compound; space group; case; method; remark; result; experiment
Nb4W2C3; C2/m; -; r²SCAN; -; formation energy -0.44 eV atom⁻¹; -
PbZn5S6; P3m1; -; revPBE; -; electron effective mass 1.00 m_0; -
AuCuHg2Si2; F222; at 15 GPa; GGA-PBEsol; -; "distance from Au to its farthest first-shell neighbor 2.730 Å; volumetric change -10.19 %"; -
SnMoS4; P-6m2; +1.5% [0001] uniaxial strain; PET-OMat-S+D3(BJ) (machine-learned potential); -; volume per atom 19.9 Å³/atom; -
HfTiSi4; Amm2; +2% [001] uniaxial strain; SevenNet-0 (machine-learned potential); -; "total energy per atom referenced to zero strain 1.714 meV/atom; σ_uniaxial (tensile > 0) 1.801 GPa"; -
ferroelectric lithium tantalate; R3c; -1% [11-20] uniaxial strain; GGA-PBEsol; -; volume per atom 10.5 Å³/atom; unstrained LiTaO3 (R3c): volume = 10.56 Å³/atom (diffraction)
RuNbN2; P3m1; at 6 GPa; BLYP; -; "electronic DOS in a window of about ±0.2 eV centered on the Fermi energy 0.394 states/eV per atom; mean Fermi velocity ⟨v_F⟩ 5.269 10⁵ m/s"; -
hexagonal potassium antimonide; -; (0001)-plane biaxial strain: +2%, cell clamped out of plane; GGA-PBEsol; -; theoretical band gap 0.36 eV; unstrained K3Sb (α, P63/mmc): band gap = 1.1 eV
NaCl-type boron arsenide; -; -; PET-MAD-S 1.6 (machine-learned potential); -; formation energy 0.93 eV atom⁻¹; -
PtNi2; P2/m; -; GGA-PBEsol; -; magnetic moment per atom 0.53 μB/atom; -
GeSnSSe; R3m; -; optB88-vdW; without LO-TO splitting; highest Γ-point phonon frequency 215 cm^-1; -
Sr6CN2S; P4/mmm; -; SevenNet-0 (machine-learned potential); -; volume per atom 25.7 Å³/atom; -